At the r2SCAN level, CsKMgSe2 (P-4m2) (at 3 GPa) shows a volume of 31.2 Å³/atom.
According to PBE, Sc$_2$GaAlO$_6$ (Cm) (at 2.5 GPa) has a longest distance from Sc to its first shell of neighbours of 2.354 Å and a change in volume of -2.052 %.
According to PBE0@PBE, a sheet of InGaO2 has a calculated band gap of 2.26 eV.
Experiment gives unstrained NbP (non-centrosymmetric tetragonal, I41md) a band gap of 0 eV (metallic, no gap). According to PBEsol, NbP (niobium phosphide) (I4$_1$md) ([001] axis strained uniaxially by +2%) has a calculated band gap of 0.00 eV.
According to PBE, Cd4 S1 Se1 Te2 (Pm) ([010] axis strained uniaxially by +0.5%) has a volume of 31.7 Å³/atom.
According to PBE, Pb$_3$Zr$_2$TiO$_9$ (Pm) (remark: doubtful: it includes the strain energy of another functional's geometry) has an energy of formation of -2.40 eV/atom.
According to PBE, NbMoV2O8 (Pmmm) (-0.8% biaxial strain in the (001) plane) has a volume of 10.8 Å³/atom.
Experimentally, La2O3 (P-3m1) has a highest zone-centre phonon of 408 cm⁻¹ (single crystal, Raman spectroscopy). According to PW91, hexagonal La2O3 (P-3m1) (remark: without LO-TO splitting) has a top optical phonon of 435 cm-1.
At the SevenNet-l3i5 (machine-learned potential) level, ordered In$_{0.2}$Ga$_{0.8}$Sb (Cm) shows an elastic Debye temperature of 183.2 K.
At the PBE+D3(BJ) level, Hf$_2$TiSnS$_8$ (Cm) (+3% isotropic strain within the (100) plane) shows a volume of 22.0 Å³/atom.
At the PBE+U level, SrAl$_2$TiO$_6$ (I-42m) shows a hole mass (harmonic mean over directions) of 1.040 m_e.
In experiments on ZrO2 (P42/nmc), the Poisson's ratio is 0.31 (tetragonal, TZP ceramic). In experiments on ZrO2 (phase not stated), the longitudinal speed of sound is 7020 m/s, or 7.02 km/s (ceramic, sample density 5.70 g/cm3) and the transverse speed of sound is 3660 m/s (ceramic, sample density 5.70 g/cm3). At the PBE level, ZrO2 (P42/nmc) shows an elastic constant C33 of 260.6 GPa, an elastic constant C44 of 7.62 GPa, a Poisson's ratio (Hill average) of 0.373, a longitudinal speed of sound in a polycrystal of 6.237 km/s, a transverse speed of sound in a polycrystal of 2.809 km/s and an elastic Debye temperature of 416.7 K.
According to LDA, ScAs (scandium arsenide) (Fm-3m) (constrained to the ScSb lattice) has a bulk modulus of 37 GPa.
At the PBEsol level, TlSbHf$_2$O$_6$ (Amm2) shows a volume of 14.0 Å³/atom.
According to r²SCANh, Sc$_2$TaNbO$_8$ (P2) (-2.25% [001] uniaxial strain, lateral dimensions fixed) has a calculated band gap of 5.12 eV.
According to r2SCAN, MnRhNiGe (F-43m) has a density of states within about 0.2 eV of the Fermi level of 0.739 states/eV per atom, a mean Fermi velocity of 3.792 10⁵ m/s, a spin polarisation near the Fermi level of -45.18 % and a largest spin moment on one atom of 3.854 μB.
According to LDA, LiBSe$_2$ (P3m1) has a lattice constant a of 3.505 Å, a lattice constant c of 6.462 Å, a density of 4.242 g/cm³ and a mean distance to the nearest neighbour of 2.080 Å.
At the PBEsol level, PbZnO$_2$ (P4/nmm) (+3% isotropic strain within the (001) plane) shows an energy relative to the unstrained cell of 19.55 meV/atom and a mean in-plane stress, positive in tension of 6.018 GPa.
According to PBEsol, Cs$_3$CuO (P6$_3$/mmc) ([1-100] axis strained uniaxially by +1%) has a lattice constant a of 7.830 Å, a lattice constant c of 6.972 Å, a density of 4.326 g/cm³, a mean distance to the nearest neighbour of 2.984 Å, a shortest distance from Cu to its first shell of neighbours of 3.870 Å and a longest distance from Cu to its first shell of neighbours of 4.221 Å.
Experimentally, CaZrO3 (Pnma) has a formation enthalpy of -3.6591 eV/atom (298 K). At the SevenNet-0 (machine-learned potential) level, CaZrO$_3$ (calcium zirconate) (P4mm) shows an energy of formation of -3.16 eV/atom.
As measured, MoSi2 (I4/mmm) has a highest zone-centre phonon of 440 cm⁻¹ (Raman scattering). At the PET-OMat-S (machine-learned potential) level, α-molybdenum disilicide (remark: without LO-TO splitting) shows a top optical phonon of 423 cm-1.
At the r2SCAN level, In3GaSe4 (Cmmm) (+3% uniaxial strain along [001]) (remark: doubtful) shows an energy relative to the unstrained cell of 2.965 meV/atom.
At the HSE06@PBE level, AlTaO$_4$ (aluminum tantalate) (P2/c) shows a calculated smallest direct gap of 5.768 eV.
Experimentally, Si3N4 (P63/m) has a volume of 10.42 Å³/atom (diffraction). At the PBE level, spinel silicon nitride shows a volume of 8.4 Å³/atom.